DFT results

DFT (PBEsol) gives a (11-20) film of CaPbTe2 (about 9 Å thick ({110} on the underlying cubic axes), with Se for the outermost Te) an ionization energy of 4.6 eV. DFT (PBEsol) predicts that NbYO<sub>4</sub> (P2<sub>1</sub>, #4) has a V/N of 12 Å^3/atom. As measured, NbYO4 (C2/c) has a volume of 12.22 Å³/atom (diffraction). DFT (PBE) gives gold on the copper site (Au<sub>Cu</sub>) in S-phase Al<sub>2</sub>CuMg (1 of 8 replaced) (remark: doubtful: it includes the strain energy of another functional's geometry) an energy of substitution of -0.7 eV. DFT (PBEsol) predicts that AlGaP<sub>2</sub> (P-4m2, #115) has a unit-cell parameter a of 3.860 Å and a unit-cell edge length c of 5.448 Å. PET-OMat-S (machine-learned potential) gives ZnHg<sub>2</sub>Te<sub>3</sub> (Imm2, #44) a V/N of 34 Å^3/atom. WC gives the NbTaC<sub>2</sub> (11-20) surface (R-3m, #166) (film thickness 4.7 Å) a work function of 4.0 eV. DFT-LDA gives zinc on the aluminum site (Zn<sub>Al</sub>) (next to 6 Al and 6 Mg) in Al<sub>4</sub>Mg<sub>3</sub> (C2/m, #12) (5% Zn doping) (remark: doubtful: the cells may differ in a second way, such as a distortion that only some of them made, so their differences needn't come from the stated change) a unit-cell parameter a of 10.33 Å, a unit-cell edge length b of 2.980 Å, a unit-cell edge length c of 8.352 Å, an average nearest-neighbor distance at the 12-coordinate dopant site of 2.933 Å and a relative change in volume per atom of 1.310 %. SCAN predicts that a neutral antimony vacancy (V<sub>Sb</sub>) (next to 3 Se and 3 Te) in GeSb<sub>2</sub>Se<sub>2</sub>Te<sub>2</sub> (R3m, #160) (28-atom supercell, referenced to the pure elements) (remark: doubtful: it includes the strain energy of another functional's geometry) has an E<sub>f</sub> of 1.3 eV. r²SCAN+D3(BJ) predicts that ZrHfS<sub>4</sub> (C2/m, #12) has a unit-cell parameter a of 13.30 Å, a unit-cell edge length b of 3.645 Å, a unit-cell edge length c of 12.62 Å, a calculated density of 4.909 g/cm3, an average distance from each atom to its closest neighbor of 2.542 Å and a β angle of the conventional unit cell of 118.4 degrees. DFT (PBEsol) predicts that AuAgCs<sub>2</sub>O<sub>2</sub> (Fmmm, #69) has a bulk elastic modulus of 25 GPa. r²SCAN+rVV10 predicts that a sheet of WMoSe4 (Pm) (4 layers) (remark: doubtful) has an electron affinity χ of 4.2 eV. DFT-LDA gives a neutral sulfur vacancy (V<sub>S</sub>) in a sheet of Pt<sub>2</sub>STe (supercell of 36 atoms) an out-of-plane distance between the outermost atoms of 4.071 Å, a mean radial displacement of the defect's first coordination shell (positive outward) of 0.173 Å and a max. displacement of host atoms of 0.173 Å. DFT (PBE) predicts that the Sn<sub>4</sub>Cu (110) surface (Ccce, #68) (film thickness 11.4 Å) has an average distance from each atom to its closest neighbor of 2.701 Å, a film thickness measured between the outermost atomic centers of 10.35 Å and a smallest interatomic separation of 2.666 Å. DFT (PBEsol) gives neutral cobalt on the nickel site (Co<sub>Ni</sub>) in NiCo<sub>2</sub>Fe<sub>3</sub> (P4/mmm, #123) (supercell of 24 atoms) a max. displacement of host atoms of 0.018 Å. DFT-LDA gives neutral scandium on the selenium site (Sc<sub>Se</sub>) in Sc<sub>3</sub>NSe<sub>3</sub> (P-62m, #189) (supercell of 28 atoms) a density of electronic states g(E) within roughly 0.4 eV on either side of the Fermi level of 0.449 states/eV per atom. MS2 predicts that neutral silicon on the palladium site (Si<sub>Pd</sub>) (11-fold site) in Pd<sub>2</sub>PtTiSi<sub>4</sub> (Pm, #6) (32-atom supercell, referenced to the pure elements) (remark: doubtful: it includes the strain energy of another functional's geometry) has an E<sub>f</sub> of 1.6 eV.